Compound	Space group	observed	Functional	Volume [Å³ per atom]
Zn2SiS4	I-4	-	r²SCAN+rVV10	19.7
TaW5O18(NO2)	Cm	-	r²SCAN+U	13.5
InS	P6_3/mmc	InS (Pnnm): volume 23.29 Å³/atom (diffraction)	r²SCAN+rVV10	26.4
Be4B6O12S	I-43m	-	r2SCAN	8.0
MgAl2SiAs4	Pc	-	r²SCANh	23.1
K6Mg3As4S16	I-43d	-	HSE06	26.7
Heusler ScPd2Sn	-	volume 17.19 Å³/atom (diffraction)	PBEsol	17.1
BaRe2C2	I4/mmm	-	r2SCAN	17.9